DFT results

Crystal  Space group  Case  Theory  Remark  Result  experimental value
Sr$_{2}$MnZnO$_{2}$SeS  P3m1, #156  2 + 2 superlattice  DFT-r2SCAN  -  magnetic moment per atom 0.62 μ_B/atom  -
Ca$_{2}$CdZnSe$_{2}$S$_{2}$  Pm, #6  2 + 2 superlattice  DFT-HSE06  -  density ρ 3.495 g/cm³; mean distance to the closest neighbouring atom 2.544 angstrom; lattice parameter a 6.178 angstrom; unit-cell parameter b 8.604 angstrom; cell length c 8.582 angstrom; β (conventional cell) 90.29 °  -
MnCo2Al  Fm-3m  -  RPA@PBEsol  doubtful: it includes the strain energy of another functional's geometry  enthalpy of formation -0.29 eV atom⁻¹  MnCo2Al (alloy, Pm-3m): formation enthalpy -110.4 kJ/mol (298 K, high-temperature direct synthesis calorimetry)
Ta$_{3}$Ni$_{2}$  I4/mmm, #139  -  EAM (force field)  -  V/N 15.1 Å^3/atom  -
Sc2CoNiZn2  Pmma  1 + 1 superlattice  MACE-MPA-0 (machine-learned potential)  -  V/N 15.0 Å^3/atom  -
Ba2PtCuBiSb  P-6m2  1 + 1 superlattice  DFT-r2SCAN  -  enthalpy of formation -0.90 eV atom⁻¹  -
LaCoBi$_{2}$  P4/nmm, #129  -  DFT-PBEsol  -  magnetic moment per atom 0.24 μ_B/atom  -
Y$_{2}$InGaC$_{2}$O$_{2}$  P3m1, #156  1 + 1 superlattice  DFT-HSE06  -  calculated band-gap energy 2.26 eV  -
AgInSe2  Pmn21  -  SCAN+rVV10  doubtful: it includes the strain energy of another functional's geometry  enthalpy of formation -0.38 eV atom⁻¹  AgInSe2 (I-42d): formation enthalpy -241.8 kJ/mol
AgFeCl3I  P1  -  mTASK  -  largest on-site spin moment 4.050 μ_B  -
cubic BZO  -  -  DFT-r2SCAN  -  V/N 14.9 Å^3/atom  volume 14.73 Å³/atom (diffraction)
CuNi  P-6m2  1 + 1 superlattice  DFT-r2SCAN  -  average DOS within approximately ±0.4 eV of the Fermi level 1.023 states/eV per atom  -
TaMnFe  Imma, #74  -  DFT-PBEsol  -  V/N 12.5 Å^3/atom  -
Sr$_{2}$MnZnO$_{2}$Se$_{2}$  P3m1, #156  -  DFT-r2SCAN  doubtful: two programs disagree under PBEsol  onset energy of strong light absorption (abs. coeff. 10/μm) 3.731 eV  -
Mn4Co2SnSi  P-4m2  1 + 1 superlattice  DFT-PBEsol  doubtful  magnetic moment per atom 0.75 μ_B/atom  -
ReSSe  F$\bar{4}$3m, #216  -  DFT-HSE06  doubtful: it includes the strain energy of another functional's geometry  enthalpy of formation -0.55 eV atom⁻¹  -
Bi4Se2S  R-3m  -  r2SCAN+D3(BJ)  -  enthalpy of formation -0.32 eV atom⁻¹  -
Pd$_{3}$CuAgSb  Pmmm, #47  1 + 1 superlattice  DFT-HSE06  -  enthalpy of formation -0.36 eV atom⁻¹  -
La$_{2}$Ni$_{2}$Sn$_{2}$SiGe  Amm2, #38  1 + 1 superlattice  DFT-HSE06  -  calculated band-gap energy 0.00 eV  -
Ba2Mg4Au2ZnCd  P4mm  1 + 1 superlattice  HSEsol+SOC  -  V/N 25.8 Å^3/atom  -
MoNi  Pmma, #51  -  DFT (LDA)  -  average DOS within approximately ±0.4 eV of the Fermi level 0.870 states/eV per atom  -
LuNbCo$_{4}$  F$\bar{4}$3m, #216  -  PBEsol+SOC  -  calculated band-gap energy 0.00 eV  -
lutetium monoselenide  P6$_{3}$/mmc, #194  -  DFT-r2SCAN  -  V/N 22.3 Å^3/atom  LuSe (Fm-3m): volume 21.67 Å³/atom (diffraction)
BaSrMg$_{2}$O$_{8}$  C2, #5  2 + 2 superlattice  DD-r2SCANH  -  calculated band-gap energy 5.40 eV  -